| Compound | Space group | Case | Functional | Remark | Computed band gap [eV] | measured |
|---|---|---|---|---|---|---|
| Pt6HfGe4 | P-6m2 | - | DFT-HSE06 | - | 0.00 | - |
| Ir2W3Zr3 | #25 | - | DFT (LDA) | - | 0.00 | - |
| ordered Mg0.5Zn0.5O | #156 | - | PBEsol+D3(BJ) | - | 1.72 | Mg0.5Zn0.5O (alloy): band gap 4.5 eV (film, metastable solid solution) |
| BiCr2Te6 | #162 | collinear AFM, moments changing sign from one (11-20) plane to the next | DFT-r2SCAN | - | 0.00 | - |
| AgAl4CuNi6 | #139 | - | DFT-r2SCAN | - | 0.00 | - |
| TiMo3Se2Te6 | P3m1 | -1% biaxial strain in the (0001) plane | r2SCAN+rVV10 | - | 0.00 | - |
| Co2Si3TiZr2 | #36 | biaxially strained by -1% in the (001) plane | HISS | - | 0.00 | - |
| AsNpTe | #129 | - | WC | - | 0.00 | - |
| HfSe3 | #11 | ε_biax = -3% in the (001) plane, all other strains zero | HSE06+D3(BJ) | doubtful | 0.38 | unstrained HfSe3 (ZrSe3 type, P21/m): optical gap 1.02 eV (diffuse reflectance spectroscopy) |
| Ni2P | #140 | - | DFT (LDA) | - | 0.00 | Ni2P (P-62m): band gap 0 eV (metallic, no gap) |
| Ca3Ti2O7 | I4/mmm | - | DFT-r2SCAN | - | 2.30 | Ca3Ti2O7 (Cmc21): band gap 3.94 eV (single crystal, 300 K, optical absorption) |
| CoFe3N4 | #215 | ε_biax = +1.5% in the (001) plane, all other strains zero | OFR2 | - | 0.00 | - |
| CsGeS5Ta | #2 | pressure: 2 GPa | DFT-PBEsol | - | 0.50 | CsGeS5Ta (triclinic) at ambient pressure: band gap 1.99 eV |
| Cr3Si-type AlMo3 | - | biaxially strained by +0.75% in the (111) plane | PBEsol+DMFT | - | 0.00 | unstrained AlMo3 (A15, Pm-3n): band gap 0 eV (a metal, no gap) |
| C3Ge3Si4 | #8 | biaxially strained by +1.5% in the (100) plane | DFT-HSE06 | - | 0.00 | - |
| Br3RbYb | #221 | - | DFT-HSE06 | 4f levels left out | 5.27 | - |